Calculations on ordered Sn0.5Ge0.25Si0.25 (space group Cm) with GGA-PBE yield a formation energy per atom of 0.09 eV atom⁻¹.

With GGA-PBE, we obtain for Eu2CrMnAs4 (space group Imm2) a density ρ of 7.086 g cm⁻³, a mean distance to the closest neighbouring atom of 2.729 Å, a length of lattice vector a of 3.949 Å, a b lattice parameter of 3.975 Å, a length of lattice vector c of 21.22 Å and a mean first-shell distance at the As site of 2.803 Å.

In experiments on Si3N4 (P63/m), the electronic permittivity is 4. Calculations on beta-silicon nitride (relaxed from P63/m) with GGA-PBE yield a softest optical mode frequency at q = 0 (negative if unstable) of 176.3 cm-1 and a mean high-frequency relative permittivity of 4.272.

With optB88-vdW, we obtain for intermetallic AuCuSn2 (space group P3m1) (remark: doubtful: it includes the strain energy of another functional's geometry) a formation energy per atom of -0.10 eV atom⁻¹.

With HSE06@PBE, we obtain for ordered Hf0.5Zr0.5O2 (space group P-4m2) (+2.4% (100) biaxial strain, out-of-plane dimension fixed) a computed smallest direct gap of 6.266 eV.

With r²SCAN, we obtain for YIn2GaN4 (space group I4/mmm) a computed band-gap energy of 0.27 eV.

Calculations on intermetallic La2CdGa (space group Amm2) with r²SCAN yield a computed band-gap energy of 0.00 eV.

Calculations on ordered Hf0.4Ti0.6N (space group R-3m) (under uniaxial strain of +1% in the [0001] direction) with GGA-PBEsol yield a mean strain normal to the load axis of -0.278 %.

With MACE-MPA-0 (machine-learned potential), we obtain for bismuth gallium oxide (BiGaO3) (space group C2/m) an average volume per atom of 15.0 Å³ per atom.

Calculations on Mg2SnSiN4 (space group I-4) with vdW-DF-cx yield a computed band-gap energy of 2.27 eV.

With PBE+D3(BJ), we obtain for monoclinic InSe (space group C2/m) (+2.25% biaxial strain in the (010) plane) a maximum distance from In to its first-shell neighbors of 2.851 Å and a strain component in the direction normal to (010) of -1.359 %.

Measurements on KF (Fm-3m) find a band gap of 10.8 eV. Calculations on B1 potassium fluoride with optB88-vdW yield a computed band-gap energy of 6.26 eV.

With GGA-PBEsol, we obtain for titanium niobium vanadium oxide (Ti2NbVO8) (space group Cmm2) (at 12 gigapascals) a maximum distance from Nb to its first-shell neighbors of 1.975 Å and a volumetric change of -4.609 %.

With GGA-PBE, we obtain for NaLiSO4 (space group P63) an average electron effective mass of 0.61 m0.

With MACE-MPA-0 (machine-learned potential), we obtain for indium lithium selenide (InLiSe) (space group P4/mmm) a Hill-averaged shear modulus G_H of 7.08 GPa, a modulus of elasticity (Hill average) of 19.26 GPa, an elastic stiffness c11 of 36.46 GPa, an elastic stiffness c12 of 19.82 GPa, an elastic stiffness c13 of 1.52 GPa and an elastic stiffness c33 of 95.69 GPa.

Calculations on monoclinic GaAlO3 (space group C2/m) with SevenNet-l3i5 (machine-learned potential) yield an average volume per atom of 10.4 Å³ per atom.

Calculations on ordered Hf0.5Zr0.25Ti0.25S0.5Se1.5 (space group Cm) (under biaxial strain of -0.75% in the (100) plane) with r2SCAN+D3(BJ) yield a strain energy per atom of 1.463 meV/atom and a mean biaxial stress (tension positive) of -1.167 GPa.

Measurements on Pb0.8Sn0.2Se (alloy, Fm-3m) find a highest zone-centre phonon of 49 cm⁻¹ (film, 300 K, infrared reflectance). With GFN1-xTB (tight binding), we obtain for lead tin selenide (Pb4SnSe5) (space group I4/mmm) (remark: without LO-TO splitting) a top zone-centre optical mode of 187 cm-1.

With GGA-PBEsol, we obtain for LaAl3C3 (space group P63/mmc) (at 3 GPa) an average DOS within approximately ±0.4 eV of the Fermi level of 0.190 states/eV per atom.

Experimentally, MgO (Fm-3m) has a band gap of 7.8 eV. Calculations on magnesium oxide (MgO) (space group P42/mnm) with PBE+D4 yield a computed band-gap energy of 3.04 eV.

With GGA-PBEsol, we obtain for Pu2C3-type lanthanum sesquicarbide a formation energy per atom of -0.19 eV atom⁻¹.

As measured, Ta (Im-3m) at ambient pressure has a density of 16.7 g/cm³. As measured, Ta (cubic, Im-3m) at ambient pressure has a = 3.3 Å. With GGA-PBEsol, we obtain for tantalum (Ta) (space group Im-3m) (at 4 gigapascals) a length of lattice vector a of 3.261 Å, a density ρ of 17.33 g cm⁻³, a mean distance to the closest neighbouring atom of 2.824 Å, a shortest bond length from Ta to its first coordination sphere of 2.824 Å, a maximum distance from Ta to its first-shell neighbors of 2.824 Å and a volumetric change of -1.824 %.

With DFT-LDA, we obtain for intermetallic Sc2AgSn (space group F-43m) an average volume per atom of 19.8 Å³ per atom.

When Hf0.5Ti0.5O2 (Pbcn) is measured, the density is 7.21 g/cm³. With DFT-LDA, we obtain for ordered Hf0.5Ti0.5O2 (space group I-4m2) a length of lattice vector a of 3.850 Å, a length of lattice vector c of 9.954 Å, a density ρ of 6.535 g cm⁻³, a mean distance to the closest neighbouring atom of 1.963 Å, a shortest bond length from O to its first coordination sphere of 1.953 Å and a maximum distance from O to its first-shell neighbors of 2.122 Å.